Calculated properties

strontium calcium lead selenide SrCa₂PbSe₄ [No. 10] by r²SCAN50+SOC → computed band gap 4.59 eV
strontium magnesium phosphide SrMg₂P₂ [No. 164], +1.6% [0001] uniaxial strain by DFT (LDA) → energy relative to the unstrained cell 1.673 meV/atom, uniaxial stress, positive in tension 1.513 GPa
CaGa4 [I4/mmm] by DFT (r2SCAN) → density 5.338 g/cm³, mean distance to the nearest neighbour 2.674 Å, lattice constant a 4.322 Å, mean distance from the Ca site to its 16 nearest neighbours 3.358 Å; vs lab value: a = 4.365, c = 10.65 Å (BaAl4 type)
vanadium copper nitride V₃CuN [No. 221] by PET-OMat-S (machine-learned potential) → volume 11.8 Å³/atom
Al₃Ga₂InAs₄Sb₂ [No. 8], +1.5% [100] uniaxial strain by DFT-PBEsol → energy relative to the unstrained cell 1.528 meV/atom, uniaxial stress, positive in tension 1.279 GPa
Ba₂Ge₃Sn [No. 25] by DFT-PBEsol → computed band gap 0.00 eV
intermetallic Ni₂AuSn [No. 63] by hybrid DFT (HSE06) → computed band gap 0.00 eV
TaVNi6 [Cmmm] by SCAN+rVV10 → volume 11.2 Å³/atom
zinc tin oxide Zn₂SnO₄ [No. 122] by DFT-PBEsol → computed band gap 0.92 eV
SnCd₂GeP₄ [No. 82] by PET-MAD-S 1.6 (machine-learned potential) → lowest optical phonon at the zone centre (negative if imaginary) 62.30 cm⁻¹
tin platinum selenide Sn₂PtSe₆ [No. 162], -0.75% equibiaxial strain in (0001) by hybrid DFT (HSE06) → computed smallest direct gap 1.748 eV
beryllium telluride BeTe [No. 136], -1% [110] uniaxial strain by DFT (r2SCAN) (remark: without LO-TO splitting) → highest zone-center phonon frequency 505 cm-1; vs lab value: BeTe (F-43m): highest zone-centre phonon 461 cm⁻¹ (film, Raman scattering)
intermetallic ScRhGa₅ [No. 123] by MS2 → density of states within about 0.2 eV of the Fermi level 0.286 states/eV per atom
palladium fluoride PdF₃ [No. 167], +3.6% shear deformation between [1-100] and [11-20] by DFT (r2SCAN) → computed band gap 0.00 eV
SrBaN₆Cl₂ [No. 6] by N12 → volume 18.0 Å³/atom
intermetallic CaMg [No. 221] by BEEF-vdW → computed band gap 0.00 eV
intermetallic VNiIrPt [No. 47] by WC → net magnetic moment 0.08 μB/atom
Ag₃ScAs₂O₈ [No. 12], P = 8 GPa by DFT (r2SCAN) (remark: without LO-TO splitting) → highest zone-center phonon frequency 889 cm-1
intermetallic MgMn₂Au₃ [No. 123] by SevenNet-l3i5 (machine-learned potential) (remark: not the ground state; doubtful: it relaxed to a cell whose proportions differ from the given one's by over 8%) → shear modulus (Hill average) 11.40 GPa, Young's modulus (Hill average) 32.85 GPa, elastic constant C11 107.2 GPa, elastic constant C12 106.0 GPa, elastic constant C13 83.46 GPa, elastic constant C33 92.59 GPa
Sb₂SO₆ [No. 15], -2.25% equibiaxial strain in (010) by DFT (r2SCAN) (remark: without LO-TO splitting) → highest zone-center phonon frequency 1171 cm-1
CoPdO₂ delafossite, +0.8% equibiaxial strain in (10-10) by DFT (r2SCAN) → volume 10.3 Å³/atom
Mg3CdZn2O6 [P3m1] by SevenNet-l3i5 (machine-learned potential) → volume 13.0 Å³/atom
orthorhombic PbSrO₃ [No. 62] by DFT (r2SCAN) (remark: doubtful) → mean electronic relative permittivity 5.723, long-wavelength refractive index (mean over directions) 2.392
intermetallic SrRhGa₃ [No. 107] by DFT (LDA) → volume 19.2 Å³/atom